compound & space group & system & functional & atomic volume [Å³ per atom] & measured \\
\hline
V4Cr & R-3m & -1% uniaxial strain along [0001] & DFT (r2SCAN) & 12.8 & - \\
tetragonal Ta$_{2}$Nb$_{5}$ & I4/mmm, #139 & +2% (001) biaxial strain & DFT-PBEsol & 17.8 & - \\
rhombohedral MoCo$_{3}$Si$_{4}$ & R3, #146 & -3% (10$\bar{1}$0) biaxial strain & MACE-MPA-0 (machine-learned potential) & 11.4 & - \\
orthorhombic CrMoAs$_{2}$ & Pmc2$_{1}$, #26 & pressure: 4 GPa & DFT-PBEsol & 14.4 & - \\
monoclinic Ni$_{3}$AgSn$_{2}$Sb & Cm, #8 & +3% (100) biaxial strain & DFT (r2SCAN) & 17.7 & - \\
tetragonal plutonium diselenide & P4/nmm, #129 & +1% (001) biaxial strain & DFT (r2SCAN) & 24.1 & - \\
B1 hafnium nitride & - & - & DFT (r2SCAN) & 11.5 & volume 11.53 Å³/atom (diffraction) \\
Al4GaN5 & I-4 & - & PBEsol+D3 & 10.6 & - \\
tetragonal Ti$_{2}$Mo$_{2}$N$_{3}$ & I4/mmm, #139 & - & DFT (r2SCAN) & 10.7 & - \\
Ni3AuSn2 & P63/mmc & - & DFT (r2SCAN) & 16.5 & - \\
rhombohedral TaWMoN$_{3}$ & R3, #146 & ε_[0001] = +1.5%, uniaxial & DFT (r2SCAN) & 10.4 & - \\
WRu6Ti5 & Cmmm & - & PET-OMat-S (machine-learned potential) & 14.7 & - \\
orthorhombic LiPAsN & I2$_{1}$2$_{1}$2$_{1}$, #24 & - & DFT-PBEsol & 14.2 & - \\
orthorhombic BaSrCuP$_{2}$ & Cmc2$_{1}$, #36 & +2% (001) biaxial strain & DFT-PBEsol & 26.7 & - \\
orthorhombic Zr$_{3}$V$_{3}$Ir$_{2}$ & Pmm2, #25 & - & PET-MAD-S 1.6 (machine-learned potential) & 16.7 & - \\
rhombohedral CaIn$_{2}$GeO$_{6}$ & R$\bar{3}$, #148 & R$\bar{3}$-type order, 20% pairs of dissimilar atoms & DFT (r2SCAN) & 11.7 & - \\
rhombohedral In$_{2}$GaBN$_{4}$ & R3m, #160 & - & PET-OMAD-S (machine-learned potential) & 12.1 & - \\
triclinic C$_{15}$H$_{30}$InN$_{3}$O$_{3}$S$_{3}$ & P$\bar{1}$, #2 & - & PET-MAD-S 1.6+D3(BJ) (machine-learned potential) & 9.8 & - \\
orthorhombic CdHgSSe & Ima2, #46 & - & DFT (r2SCAN) & 27.5 & - \\
monoclinic TiSn$_{3}$S$_{4}$Te$_{4}$ & C2, #5 & - & DFT-PBEsol & 26.7 & - \\
cubic TiNbCo$_{6}$ & Fm$\bar{3}$m, #225 & - & DFT-PBEsol & 11.2 & - \\
C6H4ClBi3 & P-1 & - & PET-MAD-S 1.6+D3(BJ) (machine-learned potential) & 17.2 & - \\
rhombohedral RbNiF$_{6}$ & R$\bar{3}$m, #166 & - & DFT (r2SCAN) & 14.5 & - \\
C12H12Br4CuN2 & P-1 & at 8 GPa & rVV10 & 9.7 & C12H12Br4CuN2 (P-1) at ambient pressure: volume 12.62 Å³/atom (120 K, diffraction) \\